formula & symmetry & method & remark & result & measured \\
\hline
Tl2PbVO4 & P21/m & r2SCAN+U & the magnetic order is undecided & maximum magnetic moment on an individual atom 0.74 μB; magnetisation μ_0M 0.07 T; lowest energy among non-FM spin configurations, referenced to FM 0.0 meV per magnetic atom & - \\
NiTa2O6 & P321, no. 150 & r2SCAN+U & the magnetic order is undecided & maximum magnetic moment on an individual atom 1.69 μB; magnetisation μ_0M 0.08 T; lowest energy among non-FM spin configurations, referenced to FM -1 meV per magnetic atom & NiTa2O6 (P42/mnm): ordered moment 1.93 μB (for Ni, at 2 K, by neutron diffraction, on a powder) \\
Nb15Si4N21 & P-6m2, no. 187 & DFT-r2SCAN & - & maximum magnetic moment on an individual atom 0.09 μB; magnetisation μ_0M 0.02 T; abs(P(E_F)) 16 % & - \\
Cd3Ge3Mo2O12 & Ia-3d, no. 230 & r2SCAN+U & - & maximum magnetic moment on an individual atom 1.78 μB; magnetisation μ_0M 0.00 T; lowest energy among non-FM spin configurations, referenced to FM -4 meV per magnetic atom & - \\
Ta2V4O9 & C2/c & r2SCAN+U & - & maximum magnetic moment on an individual atom 2.05 μB; magnetisation μ_0M 0.00 T; lowest energy among non-FM spin configurations, referenced to FM -198 meV per magnetic atom & - \\
Ti2O3 & P21/c, no. 14 & r2SCAN+U & - & maximum magnetic moment on an individual atom 0.65 μB; magnetisation μ_0M 0.00 T; lowest energy among non-FM spin configurations, referenced to FM -10.9 meV per magnetic atom & - \\
CuNi6O8 & Fm-3m, no. 225 & DFT-r2SCAN & the magnetic order is undecided & maximum magnetic moment on an individual atom 1.60 μB; magnetisation μ_0M 0.08 T; abs(P(E_F)) 98 %; lowest energy among non-FM spin configurations, referenced to FM -83 meV per magnetic atom & - \\
Ruddlesden-Popper Ba2RuO4 & - & DFT-r2SCAN & the magnetic order is undecided & maximum magnetic moment on an individual atom 1.14 μB; magnetisation μ_0M 0.22 T; abs(P(E_F)) 92 %; lowest energy among non-FM spin configurations, referenced to FM 2 meV per magnetic atom & - \\
Ba3SrCa3 & R3, no. 146 & DFT-r2SCAN & - & maximum magnetic moment on an individual atom 0.08 μB; magnetisation μ_0M 0.00 T; abs(P(E_F)) 0.00 %; lowest energy among non-FM spin configurations, referenced to FM -43 meV per magnetic atom & - \\
CoZn3 & R3 & DFT-r2SCAN & the magnetic order is undecided & maximum magnetic moment on an individual atom 1.83 μB; magnetisation μ_0M 0.22 T; abs(P(E_F)) 27 % & - \\
LaFeO3 perovskite & Pnma, no. 62 & r2SCAN+U & - & maximum magnetic moment on an individual atom 3.93 μB; magnetisation μ_0M 0.00 T; lowest energy among non-FM spin configurations, referenced to FM -239 meV per magnetic atom & ordered moment 3.77 μB (powder, for Fe, time-of-flight neutron diffraction), saturation magnetisation 0.00829 T (orthoferrite (perovskite), 298 K, weak net moment of canted antiferromagnet) \\
RaTcO3 & P63/mmc, no. 194 & DFT-r2SCAN & - & maximum magnetic moment on an individual atom 1.43 μB; magnetisation μ_0M 0.00 T; lowest energy among non-FM spin configurations, referenced to FM -272 meV per magnetic atom & - \\
BaMn2O3 & Immm & r2SCAN+U & - & maximum magnetic moment on an individual atom 4.03 μB; magnetisation μ_0M 0.00 T; lowest energy among non-FM spin configurations, referenced to FM -78.6 meV per magnetic atom & ordered moment 4.7 μB (for Mn, roughly, at 3 K, by neutron diffraction, on a powder) \\
Mn3FePt6 & Cm, no. 8 & DFT-r2SCAN & the magnetic order is undecided & maximum magnetic moment on an individual atom 4.02 μB; magnetisation μ_0M 0.00 T; abs(P(E_F)) 0.00 %; lowest energy among non-FM spin configurations, referenced to FM -100.3 meV per magnetic atom & - \\
CoNi5Si2 & P4/mmm & DFT-r2SCAN & - & maximum magnetic moment on an individual atom 1.14 μB; magnetisation μ_0M 0.00 T; abs(P(E_F)) 0.00 %; lowest energy among non-FM spin configurations, referenced to FM -11 meV per magnetic atom & - \\
Ba4InO & Cmcm & optB86b-vdW & - & maximum magnetic moment on an individual atom 0.05 μB; magnetisation μ_0M 0.05 T; abs(P(E_F)) 33 % & - \\
CuMg2Se6 & P-3 & r2SCAN+rVV10 & the magnetic order is undecided & maximum magnetic moment on an individual atom 0.21 μB; magnetisation μ_0M 0.03 T; abs(P(E_F)) 5 %; lowest energy among non-FM spin configurations, referenced to FM 0.0 meV per magnetic atom & - \\
FeCo2 & I4/mmm & DFT-r2SCAN & - & maximum magnetic moment on an individual atom 2.99 μB; magnetisation μ_0M 2.27 T; abs(P(E_F)) 57 %; lowest energy among non-FM spin configurations, referenced to FM 239 meV per magnetic atom & - \\
ThPaGeTe & P4/nmm, no. 129 & DFT-r2SCAN & - & maximum magnetic moment on an individual atom 1.41 μB; magnetisation μ_0M 0.28 T; abs(P(E_F)) 58 %; lowest energy among non-FM spin configurations, referenced to FM 11 meV per magnetic atom & - \\
NaBiFeTaO6 & R3, no. 146 & r2SCAN+U & - & maximum magnetic moment on an individual atom 3.99 μB; magnetisation μ_0M 0.00 T; lowest energy among non-FM spin configurations, referenced to FM -16 meV per magnetic atom & - \\
VWCl6 & P-31m, no. 162 & r2SCAN+U+rVV10 & - & maximum magnetic moment on an individual atom 1.91 μB; magnetisation μ_0M 0.00 T; lowest energy among non-FM spin configurations, referenced to FM -9 meV per magnetic atom & - \\
VCr & Fd-3m, no. 227 & DFT-r2SCAN & the magnetic order is undecided & maximum magnetic moment on an individual atom 1.18 μB; magnetisation μ_0M 0.00 T; abs(P(E_F)) 0.00 %; lowest energy among non-FM spin configurations, referenced to FM -3 meV per magnetic atom & - \\
Mn3NbO8 & P2, no. 3 & r2SCAN+U & the magnetic order is undecided & maximum magnetic moment on an individual atom 3.28 μB; magnetisation μ_0M 0.97 T; abs(P(E_F)) 100 %; lowest energy among non-FM spin configurations, referenced to FM 5 meV per magnetic atom & - \\
Cs3Ag & Cmcm, no. 63 & DFT-r2SCAN & the magnetic order is undecided & maximum magnetic moment on an individual atom 0.05 μB; magnetisation μ_0M 0.01 T; abs(P(E_F)) 1 % & - \\
FeIr8 & I4/mmm, no. 139 & DFT-r2SCAN & - & maximum magnetic moment on an individual atom 3.07 μB; magnetisation μ_0M 0.17 T; abs(P(E_F)) 17 %; lowest energy among non-FM spin configurations, referenced to FM 103 meV per magnetic atom & - \\
TiTaNb2 & Fm-3m & DFT-r2SCAN & - & maximum magnetic moment on an individual atom 0.70 μB; magnetisation μ_0M 0.20 T; abs(P(E_F)) 0.00 %; lowest energy among non-FM spin configurations, referenced to FM 14 meV per magnetic atom & - \\
Al2CrTi2O8 & Pc, no. 7 & r2SCAN+U & the magnetic order is undecided & maximum magnetic moment on an individual atom 2.41 μB; magnetisation μ_0M 0.19 T; lowest energy among non-FM spin configurations, referenced to FM -2 meV per magnetic atom & - \\
ScZrV2O6 & R3, no. 146 & DFT-r2SCAN & - & maximum magnetic moment on an individual atom 1.83 μB; magnetisation μ_0M 0.00 T; lowest energy among non-FM spin configurations, referenced to FM -4 meV per magnetic atom & - \\
Al2VO5 & Cmcm, no. 63 & r2SCAN+U & the magnetic order is undecided & maximum magnetic moment on an individual atom 0.79 μB; magnetisation μ_0M 0.15 T; lowest energy among non-FM spin configurations, referenced to FM 0.0 meV per magnetic atom & - \\
Fe3Pt & P4/mmm, no. 123 & DFT-r2SCAN & - & maximum magnetic moment on an individual atom 3.13 μB; magnetisation μ_0M 2.07 T; abs(P(E_F)) 55 %; lowest energy among non-FM spin configurations, referenced to FM 142 meV per magnetic atom & Fe3Pt (Cu3Au (L1_2) type, ordered, Pm-3m): saturation moment per atom 2.2 μB (extrapolated to 0 K, magnetization); Fe3Pt (ordered fcc, Pm-3m): ordered moment 2.7 μB (for Fe) \\
Nb7VC8 & Fm-3m & DFT-r2SCAN & - & maximum magnetic moment on an individual atom 0.99 μB; magnetisation μ_0M 0.05 T; abs(P(E_F)) 1 %; lowest energy among non-FM spin configurations, referenced to FM 37 meV per magnetic atom & - \\
PdPtF6 & R-3 & DFT-r2SCAN & - & maximum magnetic moment on an individual atom 1.39 μB; magnetisation μ_0M 0.22 T; lowest energy among non-FM spin configurations, referenced to FM 5 meV per magnetic atom & saturation moment per atom 0.212 μB (LiSbF6 type, 4.2 K, magnetization vs 1/H) \\